Calculated properties

CaFe2O4 (I-4) / r2SCAN+U / average volume per atom 15.2 Å3/atom
Co2Al4Si (C2/m) / DFT-r2SCAN / average volume per atom 13.6 Å3/atom
AgMnCrTe4 (Imma) / DFT-PBE / average volume per atom 27.3 Å3/atom
NaPF6 (R-3) / DFT-r2SCAN / average volume per atom 11.3 Å3/atom [lab value: NaPF6 (Fm-3m): volume 13.79 Å³/atom (diffraction)]
EuIrSn2 (Cmcm) / DFT-r2SCAN / average volume per atom 23.1 Å3/atom
Ni20Si3B6 (Fm-3m) / DFT-r2SCAN / average volume per atom 9.5 Å3/atom
Y2HgS4 (Fd-3m) / DFT-r2SCAN / average volume per atom 25.6 Å3/atom
LiEuOTe (P4/nmm) / DFT-r2SCAN / average volume per atom 20.9 Å3/atom
zinkosite (ZnSO4) / DFT-r2SCAN / average volume per atom 11.4 Å3/atom [lab value: volume 11.55 Å³/atom (diffraction)]
NiFeAlO4 (Imma) / r2SCAN+U / average volume per atom 9.9 Å3/atom
Sr2S (P-3m1) / DFT-PBE / average volume per atom 37.3 Å3/atom
Sc2CoC2 (Immm), no spin / DFT-r2SCAN / average volume per atom 10.8 Å3/atom
CsLi2Br3 (Cmcm) / r2SCAN+rVV10 / average volume per atom 29.9 Å3/atom
TlAl5Cr2O12 (R-3) / r2SCAN+rVV10 / average volume per atom 10.3 Å3/atom
CsZnP (P63/mmc) / DFT-PBE / average volume per atom 29.1 Å3/atom
Ba2YbCu4O8 (Cmmm) / DFT-r2SCAN / average volume per atom 13.3 Å3/atom
ZnPtO2 (P42/mmc) / DFT-r2SCAN / average volume per atom 12.4 Å3/atom
Hg2Ni2SF6 (Fd-3m) / DFT-r2SCAN / average volume per atom 14.0 Å3/atom
Sc2CBr2 (P-3m1) / r2SCAN+rVV10 / average volume per atom 19.9 Å3/atom
PbSnF4 (P21) / DFT-r2SCAN / average volume per atom 17.0 Å3/atom
Ti3Ni (Pm-3n) / DFT-PBE / average volume per atom 15.1 Å3/atom
Rb2CuVCl6 (C2/m) / r2SCAN+rVV10 / average volume per atom 24.4 Å3/atom
Y2Ir3Si5 (Ibam) / DFT-r2SCAN / average volume per atom 16.5 Å3/atom
LuPdZn2 (Fm-3m) / DFT-r2SCAN / average volume per atom 16.5 Å3/atom